TiMnCoSn in F-43m
functional: HSE12
calculated maximum bandgap in the neighbourhood of the Fermi energy: 1.359 eV
calculated highest occupied to lowest unoccupied eigenvalue gap: 1.359 eV

CuInTe2 in I-42d, As-for-In substitution (As_In), on 1 of 8 sublattice sites
functional: DFT (r2SCAN)
calculated maximum bandgap in the neighbourhood of the Fermi energy: 0.486 eV
calculated highest occupied to lowest unoccupied eigenvalue gap: 0.486 eV
observed: undoped CuInTe2 (I-42d): band gap 1.0 eV

SrCu2O2 in I4_1/amd, Zr-for-Sr substitution (Zr_Sr), on 1 of 6 sublattice sites
functional: DFT-LDA
remark: doubtful
calculated maximum bandgap in the neighbourhood of the Fermi energy: 0.305 eV
observed: undoped SrCu2O2 (tetragonal, I41/amd): band gap 3.3 eV (direct)

Zn4S2SeTe in Pmm2
functional: hybrid DFT (HSE06)
calculated maximum bandgap in the neighbourhood of the Fermi energy: 1.975 eV
calculated highest occupied to lowest unoccupied eigenvalue gap: 1.975 eV

Li5ReN4 in Pmmn
functional: DD-r²SCANH
calculated maximum bandgap in the neighbourhood of the Fermi energy: 4.709 eV
calculated highest occupied to lowest unoccupied eigenvalue gap: 4.709 eV

TiGeO4 in Pmc21, neutral O vacancy (next to 2 Ge and 1 Ti), 24-atom cell
functional: hybrid DFT (HSE06)
calculated maximum bandgap in the neighbourhood of the Fermi energy: 3.152 eV
calculated highest occupied to lowest unoccupied eigenvalue gap: 3.152 eV

Cd5HgS3Se3 in P3m1
functional: DD-r²SCANH
calculated maximum bandgap in the neighbourhood of the Fermi energy: 1.362 eV
calculated highest occupied to lowest unoccupied eigenvalue gap: 1.362 eV

Mg3CdZn2O6 in P-4m2, La substituting for Mg (site 2 of 2), 1 in 12
functional: r²SCAN+rVV10
calculated maximum bandgap in the neighbourhood of the Fermi energy: 1.360 eV
calculated highest occupied to lowest unoccupied eigenvalue gap: 0.000 eV

clinopyroxene MgGeO3 in C2/c, S substituting for O (site 2 of 3), 1 in 24
functional: SCAN
calculated maximum bandgap in the neighbourhood of the Fermi energy: 2.610 eV
calculated highest occupied to lowest unoccupied eigenvalue gap: 2.610 eV
observed: undoped MgGeO3 (Pbca): optical gap 5.68 eV (polycrystal, 295 K, diffuse reflectance)

Ga2AlBN4 in P-42m, Si substituting for B, 1 in 4
functional: TASK
calculated maximum bandgap in the neighbourhood of the Fermi energy: 3.917 eV
calculated highest occupied to lowest unoccupied eigenvalue gap: 0.000 eV

PtS in P4_2/mmc, vanadium-for-Pt substitution, on 1 of 16 sublattice sites
functional: hybrid DFT (HSE06)
calculated maximum bandgap in the neighbourhood of the Fermi energy: 1.424 eV
calculated highest occupied to lowest unoccupied eigenvalue gap: 1.424 eV
largest on-site spin moment: 2.591 μB
observed: undoped PtS (P42/mmc): band gap 0.64 eV (thermal gap)

Rb2PdF2Cl2 in Cmmm
functional: hybrid DFT (HSE06)
remark: doubtful
calculated maximum bandgap in the neighbourhood of the Fermi energy: 3.342 eV